First-principles data

Q: What does SCAN give for TaVC2 [P-6m2]?
A: The DOS within ~0.2 eV of E$_F$ is 0.545 states/eV per atom and the average v$_F$ is 4.653 10⁵ m/s.

Q: What does r2SCAN meta-GGA give for Pb$_3$CdTe$_4$ (lead cadmium telluride) [Imma]?
A: The atomic volume is 33 Å³ per atom.

Task: estimate the WC result for Ta$_3$NbC$_4$ (tantalum niobium carbide) [C2/m].
Answer: DOS within ~0.2 eV of E$_F$ 0.342 states/eV per atom

Q: What does DFT (PBEsol) give for MgPbZr$_2$O$_6$ (magnesium lead zirconium oxide) [Pmm2]?
A: The formation energy from the elements is -2.7 eV atom⁻¹.

Task: estimate the PET-MAD-S 1.6 (machine-learned potential) result for tantala [Cmmm] (remark: without LO-TO splitting).
Answer: top zone-centre optical mode 821 cm^-1

Q: What does DFT-LDA give for C2 Ge1 Sn3 [P3m1]?
A: The DOS within ~0.4 eV of E$_F$ is 0.201 states/eV per atom.

Q: What does PET-OMat-S (machine-learned potential) give for SrTiNi2Zn [Amm2] (-2% biaxial strain in the (001) plane)?
A: The E$_{strain}$ is 3.396 meV per atom and the ⟨σ$_∥$⟩ (tension positive) is -1.509 GPa.

Task: estimate the r2SCAN meta-GGA result for LaSn$_2$NbO$_6$ (lanthanum tin niobium oxide) [P4/mmm].
Answer: atomic volume 16 Å³ per atom

Task: estimate the DFT (PBE) result for intermetallic RhAuSn$_2$ [P$\bar{3}$m1].
Answer: C13 69.14 GPa, C33 204.2 GPa, C44 42.91 GPa, Poisson's ratio ν$_H$ in the Hill approximation 0.355, polycrystalline longitudinal sound velocity 3.748 km s⁻¹ and speed of sound (shear waves, polycrystal) 1.778 km s⁻¹

Task: estimate the revPBE result for intermetallic YTaFe$_4$ [P$\bar{6}$m2] (in the ferromagnetic phase).
Answer: calculated electronic band gap 0.0 eV

Q: What does DFT (PBEsol) give for As1 Ga1 In2 Sb2 [Pmn2$_1$] (+2.4% [100] uniaxial strain)?
A: The E$_{strain}$ is 3.395 meV per atom and the longitudinal stress in uniaxial tension (+) or compression (−) is 1.449 GPa.

Task: estimate the GFN1-xTB (tight binding) result for zinc blende silicon carbide (+0.5% equibiaxial strain in (111)) (remark: without LO-TO splitting).
Answer: top zone-centre optical mode 684 cm^-1
Measurements on unstrained SiC (3C (zinc blende), F-43m) find a highest zone-centre phonon of 797.5 cm⁻¹ (292 K, FTIR reflectance).

Task: estimate the PBE+D3(BJ) result for Au2 Br1 I1 [Amm2] (-1% equibiaxial strain in (010)) (remark: doubtful).
Answer: E$_{strain}$ 2.220 meV per atom

Q: What does DFT (PBEsol) give for GaAlSb$_2$ (gallium aluminum antimonide) [Cm]?
A: The a-axis length is 16.09 angstrom, the lattice parameter b is 4.328 angstrom, the lattice parameter c is 10.33 angstrom, the mass density is 4.902 g/cm3, the mean distance to the closest neighbouring atom is 2.650 angstrom and the conventional unit cell angle β is 105.9 deg.

Q: What does MACE-MPA-0 (machine-learned potential) give for TiTaNb$_5$N$_7$ (titanium tantalum niobium nitride) [Cm]?
A: The K$_0$ is 293 GPa.

Task: estimate the DFT (PBEsol) result for MgSn$_2$O$_3$ (magnesium tin oxide) [P3m1] (remark: doubtful: the gap is so narrow that the bands may be crossed or inverted).
Answer: calculated electronic band gap 0.1 eV

Q: What does r2SCAN meta-GGA give for RuFeTe2Se2 [P2/m] (+1.5% biaxial strain in the (100) plane) (remark: doubtful; without LO-TO splitting)?
A: The top zone-centre optical mode is 285 cm^-1.

Task: estimate the DFT (PBE) result for Li3Ag3NAs [P3m1].
Answer: atomic volume 15 Å³ per atom

Task: estimate the DFT-LDA result for SrCd$_2$S$_3$ (strontium cadmium sulfide) [Cmmm].
Answer: DOS within ~0.2 eV of E$_F$ 0.172 states/eV per atom

Q: What does SevenNet-0 (machine-learned potential) give for NiSi2 [Fm-3m] (at 3 GPa)?
A: The atomic volume is 13 Å³ per atom.
In experiments on NiSi2 (Fm-3m) at ambient pressure, the volume is 13.17 Å³/atom (diffraction).

Q: What does DFT (PBE) give for In$_2$GaAlO$_6$ (indium gallium aluminum oxide) [P$\bar{6}$m2] (-1.5% equibiaxial strain in (11$\bar{2}$0))?
A: The electron effective mass is 0.23 m₀.

Task: estimate the DFT-LDA result for Sb4 Se1 Te5 [C2/m] (-1% [100] uniaxial strain).
Answer: atomic volume 30 Å³ per atom

Task: estimate the MACE-MPA-0 (machine-learned potential) result for hafnium germanate [Pc].
Answer: K$_0$ 184 GPa
When HfGeO4 (I41/a) is measured, the bulk modulus is 242 GPa (high-pressure angle-dispersive powder X-ray diffraction).

Q: What does PBE+U give for Co1 Nd1 O6 Se1 [P$\bar{3}$1c]?
A: The atomic volume is 12 Å³ per atom.

Task: estimate the rev-vdW-DF2 result for Ge4 S1 Sn1 Te4 [R3m] (+1.5% [11$\bar{2}$0] uniaxial strain).
Answer: E$_{strain}$ 1.158 meV per atom and longitudinal stress in uniaxial tension (+) or compression (−) 0.945 GPa

Q: What does PBE+U give for Ca$_2$GdBiO$_6$ (calcium gadolinium bismuth oxide) [Fm$\bar{3}$m]?
A: The a-axis length is 8.598 angstrom.

Task: estimate the PET-OMAD-S (machine-learned potential) result for Nb5C2N3 [Immm] (+1.2% biaxial strain in the (001) plane).
Answer: atomic volume 11 Å³ per atom

Task: estimate the PET-OMat-S (machine-learned potential) result for MnMg [Pm-3m] (remark: not the ground state; without LO-TO splitting).
Answer: top zone-centre optical mode 268 cm^-1

Task: estimate the MACE-MPA-0 (machine-learned potential) result for Mg$_3$InGaO$_6$ (magnesium indium gallium oxide) [R3m].
Answer: atomic volume 12 Å³ per atom

Q: What does PBE0@PBE give for zircon (ZrSiO$_4$) (+0.75% [001] uniaxial strain)?
A: The calculated E$_g$ (direct) is 7.984 eV.

Q: What does GFN1-xTB (tight binding) give for Nb3 Se7 Te1 W1 [P3m1] (-1.5% equibiaxial strain in (0001))?
A: The DOS within ~0.4 eV of E$_F$ is 0.843 states/eV per atom, the E$_{strain}$ is 2.199 meV per atom and the ⟨σ$_∥$⟩ (tension positive) is -1.601 GPa.

Q: What does DFT (PBE) give for NbMoN$_2$ (niobium molybdenum nitride) [P3m1]?
A: The DOS within ~0.2 eV of E$_F$ is 0.585 states/eV per atom and the average v$_F$ is 3.319 10⁵ m/s.